First-principles data

1. ZrTaC2 (space group R-3m), (11-20) surface, 8.0 Å film: PBEsol work function φ 3.7 eV
2. wurtzite InP (space group P63mc): r²SCAN volume per atom 26 Å^3/atom; vs experiment: InP (F-43m): volume = 25.27 Å³/atom (diffraction)
3. HfN5Ti2V2(001) surface (space group Immm), d_slab = 15.0 Å: PBEsol mean NN distance 2.034 Å, film thickness t from the outermost nuclear positions 13.55 Å, shortest nearest-neighbor distance 1.953 Å
4. orthorhombic PtSi(001) surface (space group Pnma), d_slab = 6.0 Å: MACE-MPA-0 (machine-learned potential) surface energy 1.3 J/m2